Compound	Space group	System	Theory	Result	experiment
rock-salt SiC	Fm-3m	Al substituting for Si, 12.5% Al	GGA-PBE	near-Fermi-level density of states (DOS, window half-width ≈ 0.4 eV) 0.200 states/eV per atom	-
Zr₂N	P4₂/mnm, #136	-	GGA-PBE	near-Fermi-level density of states (DOS, window half-width ≈ 0.4 eV) 0.511 states/eV per atom	-
NbW₃S₄Se₄	Pm, #6	neutral Se on the W site (next to 2 S and 4 Se), 24-atom cell	PBE+rVV10L	near-Fermi-level density of states (DOS, window half-width ≈ 0.4 eV) 0.400 states/eV per atom	-
niobium disulfide	P6₃/mmc, #194	neutral missing Nb atom, 24-atom cell	LDA	near-Fermi-level density of states (DOS, window half-width ≈ 0.4 eV) 0.612 states/eV per atom	-
FeCu	P4/mmm, #123	-	GGA-PBE	near-Fermi-level density of states (DOS, window half-width ≈ 0.4 eV) 0.839 states/eV per atom; DOS spin polarization near E_F -58.01 %; maximum spin magnetic moment on a single atom 2.611 μB	Fe0.5Cu0.5 (alloy, Fm-3m): ordered moment 2.35 μB (for Fe, low-temperature saturation magnetization)
C15 ZrFe₂	-	neutral Zr on the Fe site, 24-atom cell	GGA-PBEsol	near-Fermi-level density of states (DOS, window half-width ≈ 0.4 eV) 1.021 states/eV per atom; DOS spin polarization near E_F -11.66 %; net spin magnetic moment per cell 18.97 μB; maximum spin magnetic moment on a single atom 1.592 μB	-
TaTiNb2C2	P3m1	W substituting for Ti (site 1 of 2), 16.7% W	GGA-PBEsol	near-Fermi-level density of states (DOS, window half-width ≈ 0.4 eV) 0.539 states/eV per atom	-
MgLaGa	P31m, #157	neutral missing Ga atom (next to 6 La and 3 Mg), 27-atom cell	vdW-DF2	near-Fermi-level density of states (DOS, window half-width ≈ 0.4 eV) 0.663 states/eV per atom	-